BiSeI (Pnma): calculated and measured properties

Formation energy. Experiment gives -102.4 kJ/mol, or -0.3538 eV/atom (formation enthalpy, powder, 298 K, EMF with an ionic-liquid electrolyte), -102.7 kJ/mol, or -0.3548 eV/atom (formation enthalpy, powder, 298 K, EMF of concentration cells) and -103 kJ/mol, or -0.355 eV per atom (formation enthalpy, at 298 K, by electromotive force measurements). Calculations give -0.462 eV/atom with revTPSS, -0.459 eV/atom with HSEsol, -0.409 eV/atom with rVV10, -0.452 eV/atom with HSE, -0.489 eV/atom with r²SCAN, -0.446 eV/atom with revPBE+D3, -0.491 eV/atom with r2SCAN+D3, -0.493 eV/atom with GGA-PBE, -0.556 eV/atom with DFT-LDA, -0.423 eV/atom with vdW-DF-cx, -0.492 eV/atom with r2SCAN+D4, -0.462 eV/atom with PBE0, -0.57 eV/atom with PET-MAD-S 1.6 (machine-learned potential) and -0.517 eV/atom with GGA-PBEsol.

Volume. In the lab it is 32.34 Å³/atom (293 K, diffraction). Calculations give 30.51 Å³/atom with DFT-LDA, 35.23 Å³/atom with HSE, 31.99 Å³/atom with GGA-PBEsol, 35.03 Å³/atom with r2SCAN-L, 33.81 Å³/atom with optB88-vdW, 29.1 Å³/atom with PET-OMAD-S+D3(BJ) (machine-learned potential), 37.65 Å³/atom with GGA-PBE, 36.25 Å³/atom with PBE0, 35.07 Å³/atom with r²SCAN, 30.93 Å³/atom with revPBE+D3, 31.03 Å³/atom with PBEsol+D3, 33.18 Å³/atom with r2SCAN+D3(BJ), 31.95 Å³/atom with PBE+D3 and 38.31 Å³/atom with MACE-MPA-0 (machine-learned potential).

Density. Experiment gives 7.16 g/cm³ (298 K, X-ray). Calculations give 7.507 g/cm³ with DFT-LDA, 6.91 g/cm³ with r2SCAN+D3, 6.098 g/cm³ with GGA-PBE, 6.95 g/cm³ with r2SCAN+rVV10, 7.53 g/cm³ with HSE06+D3, 6.92 g/cm³ with r2SCAN+D3(BJ), 7.06 g/cm³ with vdW-DF3-opt2, 6.97 g/cm³ with rev-vdW-DF2, 7.01 g/cm³ with optB86b-vdW, 7.197 g/cm³ with PBE+D3(BJ), 6.82 g/cm³ with r2SCAN+D4, 7.09 g/cm³ with HSEsol and 6.548 g/cm³ with r²SCAN.

Band gap. Measurements give 1.29 eV (powder, diffuse reflectance) and 1.32 eV (SbSI type). Calculations give 2.89 eV with PBE0, 2.04 eV with LAK, on the r2SCAN+rVV10 structure, 1.57 eV with GGA-PBE, 1.68 eV with SCAN, 2.33 eV with GW (G0W0 from PBE), 1.36 eV with PBEsol+D3, 2.55 eV with mTASK, on the r2SCAN+rVV10 structure, 2.13 eV with HSEsol, 1.87 eV with r²SCAN, 2.45 eV with G0W0 from HSE06, on the r2SCAN+rVV10 structure, 1.62 eV with BEEF-vdW, 1.39 eV with rev-vdW-DF2, 6.39 eV with LC-ωPBE, on the r2SCAN+rVV10 structure and 1.41 eV with GGA-PBEsol.